Simulation summary

When Cs1 Er1 S4 Si1 (P212121) is calculated with r2SCAN+rVV10, the max. phonon frequency is 589 cm⁻¹, the highest Γ-point LO phonon wavenumber is 589 cm⁻¹, the DOS-weighted average phonon frequency ωav is 221 cm⁻¹, the first-moment Debye temperature is 425 K, the largest phonon band gap is 94 cm⁻¹ and the zero-point energy is 41.2 meV per atom.
We ran r2SCAN meta-GGA on Ho3 Pr1 S6 (P21/m) and found that its max. phonon frequency is 351 cm⁻¹, its highest Γ-point LO phonon wavenumber is 351 cm⁻¹, its DOS-weighted average phonon frequency ωav is 184 cm⁻¹, its first-moment Debye temperature is 354 K, its largest phonon band gap is 8 cm⁻¹ and its zero-point energy is 34.3 meV per atom.
We ran r2SCAN+U on Fe3(BO3)2 (Pnnm) and found that its max. phonon frequency is 1386 cm⁻¹, its highest Γ-point LO phonon wavenumber is 1385 cm⁻¹, its DOS-weighted average phonon frequency ωav is 481 cm⁻¹, its first-moment Debye temperature is 923 K, its largest phonon band gap is 240 cm⁻¹ and its zero-point energy is 89.5 meV per atom.
We ran r2SCAN+rVV10 on TaNiTe5 (Cmcm) and found that its max. phonon frequency is 232 cm⁻¹, its DOS-weighted average phonon frequency ωav is 128 cm⁻¹, its first-moment Debye temperature is 245 K, its largest phonon band gap is 13 cm⁻¹, its zero-point energy is 23.8 meV per atom and its specific heat capacity at constant volume cV (T = 298 K) is 0.192 J/(g K).
When CrO3 (chromic anhydride) (C2/c) is calculated with r2SCAN+rVV10, the max. phonon frequency is 1119 cm⁻¹ and the highest Γ-point LO phonon wavenumber is 1118 cm⁻¹.
We ran r2SCAN+rVV10 on ordered CdSe0.75S0.25 (Pmn21) and found that its max. phonon frequency is 285 cm⁻¹, its highest Γ-point LO phonon wavenumber is 285 cm⁻¹, its DOS-weighted average phonon frequency ωav is 136 cm⁻¹, its first-moment Debye temperature is 261 K, its largest phonon band gap is 64 cm⁻¹ and its zero-point energy is 25.3 meV per atom.
We ran r2SCAN meta-GGA on Ba1 F4 Ge1 O1 (Pbcm) and found that its max. phonon frequency is 852 cm⁻¹, its highest Γ-point LO phonon wavenumber is 852 cm⁻¹, its DOS-weighted average phonon frequency ωav is 307 cm⁻¹, its first-moment Debye temperature is 589 K, its largest phonon band gap is 52 cm⁻¹ and its zero-point energy is 57.1 meV per atom.
When Mn1 O8 Sb2 Sn1 (Cmmm) is calculated with r2SCAN+U (remark: may be too low, without LO-TO splitting), the max. phonon frequency is 777 cm⁻¹.
We ran r2SCAN+U on B1 Cr1 O4 Sn1 (Pnma) and found that its max. phonon frequency is 1340 cm⁻¹, its DOS-weighted average phonon frequency ωav is 482 cm⁻¹, its first-moment Debye temperature is 924 K, its largest phonon band gap is 253 cm⁻¹, its zero-point energy is 89.6 meV per atom and its specific heat capacity at constant volume cV (T = 298 K) is 0.472 J/(g K).
Experiment gives WO3 (phase not stated) a Debye temperature of 380 K (1 to 55 K, calorimetric, heat capacity). When WO3 (P212121) is calculated with r2SCAN meta-GGA, the max. phonon frequency is 1072 cm⁻¹, the DOS-weighted average phonon frequency ωav is 405 cm⁻¹, the first-moment Debye temperature is 776 K, the largest phonon band gap is 147 cm⁻¹, the zero-point energy is 75.3 meV per atom and the specific heat capacity at constant volume cV (T = 298 K) is 0.312 J/(g K).
When hexagonal trilithium antimonide is calculated with r2SCAN meta-GGA, the max. phonon frequency is 443 cm⁻¹, the DOS-weighted average phonon frequency ωav is 235 cm⁻¹, the first-moment Debye temperature is 452 K, the largest phonon band gap is 27 cm⁻¹, the zero-point energy is 43.8 meV per atom and the specific heat capacity at constant volume cV (T = 298 K) is 0.617 J/(g K).
When Mg1 O9 Zr4 (C2/m) is calculated with r2SCAN meta-GGA, the max. phonon frequency is 791 cm⁻¹, the highest Γ-point LO phonon wavenumber is 791 cm⁻¹, the DOS-weighted average phonon frequency ωav is 379 cm⁻¹, the first-moment Debye temperature is 727 K, the largest phonon band gap is 7 cm⁻¹ and the zero-point energy is 70.5 meV per atom.
When Ag2 Ge1 O6 Te1 (R3) is calculated with r2SCAN meta-GGA, the max. phonon frequency is 702 cm⁻¹, the highest Γ-point LO phonon wavenumber is 699 cm⁻¹, the DOS-weighted average phonon frequency ωav is 346 cm⁻¹, the first-moment Debye temperature is 664 K, the largest phonon band gap is 52 cm⁻¹ and the zero-point energy is 64.4 meV per atom.
We ran r2SCAN meta-GGA on CuMg2GaS4 (I-42m) and found that its max. phonon frequency is 425 cm⁻¹, its highest Γ-point LO phonon wavenumber is 424 cm⁻¹, its DOS-weighted average phonon frequency ωav is 232 cm⁻¹, its first-moment Debye temperature is 445 K, its largest phonon band gap is 0 cm⁻¹ and its zero-point energy is 43.2 meV per atom.
We ran r2SCAN meta-GGA on orthorhombic silver sulfocyanide (Pnnm) and found that its max. phonon frequency is 2179 cm⁻¹, its highest Γ-point LO phonon wavenumber is 2179 cm⁻¹, its DOS-weighted average phonon frequency ωav is 394 cm⁻¹, its first-moment Debye temperature is 756 K, its largest phonon band gap is 1376 cm⁻¹ and its zero-point energy is 73.3 meV per atom.
When Ge1 Li1 Pd1 Sc1 (F-43m) is calculated with r2SCAN meta-GGA, the max. phonon frequency is 408 cm⁻¹, the highest Γ-point LO phonon wavenumber is 384 cm⁻¹, the DOS-weighted average phonon frequency ωav is 214 cm⁻¹, the first-moment Debye temperature is 410 K, the largest phonon band gap is 120 cm⁻¹ and the zero-point energy is 39.7 meV per atom.
When Mn2 Rh1 Se4 (Cm) is calculated with r2SCAN meta-GGA, the max. phonon frequency is 243 cm⁻¹, the DOS-weighted average phonon frequency ωav is 149 cm⁻¹, the first-moment Debye temperature is 285 K, the largest phonon band gap is 0 cm⁻¹, the zero-point energy is 27.6 meV per atom and the specific heat capacity at constant volume cV (T = 298 K) is 0.315 J/(g K).
When Ca5 Sb2 Te2 (Cmce) is calculated with r2SCAN+rVV10, the max. phonon frequency is 245 cm⁻¹, the highest Γ-point LO phonon wavenumber is 241 cm⁻¹, the DOS-weighted average phonon frequency ωav is 129 cm⁻¹, the first-moment Debye temperature is 247 K, the largest phonon band gap is 0 cm⁻¹ and the zero-point energy is 23.9 meV per atom.
We ran r2SCAN+rVV10 on In3 Se3 Te1 (R-3) (remark: may be too low, without LO-TO splitting) and found that its max. phonon frequency is 206 cm⁻¹.
When MgCd2O3 (Cmc21) is calculated with r2SCAN meta-GGA, the max. phonon frequency is 601 cm⁻¹, the highest Γ-point LO phonon wavenumber is 601 cm⁻¹, the DOS-weighted average phonon frequency ωav is 305 cm⁻¹, the first-moment Debye temperature is 585 K, the largest phonon band gap is 45 cm⁻¹ and the zero-point energy is 56.7 meV per atom.
We ran r2SCAN meta-GGA on Ag1 La3 Se7 Si1 (P63) and found that its max. phonon frequency is 450 cm⁻¹, its highest Γ-point LO phonon wavenumber is 447 cm⁻¹, its DOS-weighted average phonon frequency ωav is 144 cm⁻¹, its first-moment Debye temperature is 277 K, its largest phonon band gap is 168 cm⁻¹ and its zero-point energy is 26.9 meV per atom.
Experiment gives BaZrO3 (Pm-3m) a Debye temperature of 544 K (from elastic constants, ultrasonic pulse echo). We ran r2SCAN meta-GGA on BaZrO3 (barium zirconium oxide) (R-3c) and found that its max. phonon frequency is 799 cm⁻¹, its DOS-weighted average phonon frequency ωav is 279 cm⁻¹, its first-moment Debye temperature is 536 K, its largest phonon band gap is 148 cm⁻¹, its zero-point energy is 51.9 meV per atom and its specific heat capacity at constant volume cV (T = 298 K) is 0.377 J/(g K).
When Ag1 Cu2 Mn1 S4 (I-42m) is calculated with r2SCAN meta-GGA, the max. phonon frequency is 373 cm⁻¹, the DOS-weighted average phonon frequency ωav is 187 cm⁻¹, the first-moment Debye temperature is 359 K, the largest phonon band gap is 58 cm⁻¹, the zero-point energy is 34.8 meV per atom and the specific heat capacity at constant volume cV (T = 298 K) is 0.438 J/(g K).
When Ba3MgMo2O9 (C2) is calculated with r2SCAN+U, the max. phonon frequency is 779 cm⁻¹, the DOS-weighted average phonon frequency ωav is 313 cm⁻¹, the first-moment Debye temperature is 601 K, the largest phonon band gap is 26 cm⁻¹, the zero-point energy is 58.2 meV per atom and the specific heat capacity at constant volume cV (T = 298 K) is 0.391 J/(g K).
We ran r2SCAN meta-GGA on Ba2CaCrO6 (Fm-3m) and found that its max. phonon frequency is 761 cm⁻¹, its DOS-weighted average phonon frequency ωav is 290 cm⁻¹, its first-moment Debye temperature is 556 K, its largest phonon band gap is 64 cm⁻¹, its zero-point energy is 53.9 meV per atom and its specific heat capacity at constant volume cV (T = 298 K) is 0.444 J/(g K).
We ran r2SCAN+U on NiCo(TeO3)2 (C2) and found that its max. phonon frequency is 762 cm⁻¹, its highest Γ-point LO phonon wavenumber is 761 cm⁻¹, its DOS-weighted average phonon frequency ωav is 332 cm⁻¹, its first-moment Debye temperature is 636 K, its largest phonon band gap is 51 cm⁻¹ and its zero-point energy is 61.7 meV per atom.
When Cu4 Mg1 Y1 (F-43m) is calculated with r2SCAN meta-GGA, the max. phonon frequency is 256 cm⁻¹, the DOS-weighted average phonon frequency ωav is 159 cm⁻¹, the first-moment Debye temperature is 306 K, the largest phonon band gap is 0 cm⁻¹, the zero-point energy is 29.6 meV per atom and the specific heat capacity at constant volume cV (T = 298 K) is 0.386 J/(g K).
When BaPtAsO6 (P312) is calculated with r2SCAN meta-GGA (remark: may be too low, without LO-TO splitting), the max. phonon frequency is 704 cm⁻¹.
We ran r2SCAN+rVV10 on C8H10MnN12 (P-1) and found that its max. phonon frequency is 3546 cm⁻¹, its highest Γ-point LO phonon wavenumber is 3546 cm⁻¹, its DOS-weighted average phonon frequency ωav is 1030 cm⁻¹, its first-moment Debye temperature is 1976 K, its largest phonon band gap is 919 cm⁻¹ and its zero-point energy is 191.5 meV per atom.
When Al2 Fe1 S1 Se3 (P1) is calculated with r2SCAN meta-GGA, the max. phonon frequency is 446 cm⁻¹, the highest Γ-point LO phonon wavenumber is 446 cm⁻¹, the DOS-weighted average phonon frequency ωav is 213 cm⁻¹, the first-moment Debye temperature is 408 K, the largest phonon band gap is 43 cm⁻¹ and the zero-point energy is 39.5 meV per atom.
When 6H-Ba3FeRu2O9 is calculated with r2SCAN+U (remark: may be too low, without LO-TO splitting), the max. phonon frequency is 702 cm⁻¹.
We ran r2SCAN meta-GGA on Ag6RhF12 (R-3) (remark: may be too low, without LO-TO splitting) and found that its max. phonon frequency is 533 cm⁻¹.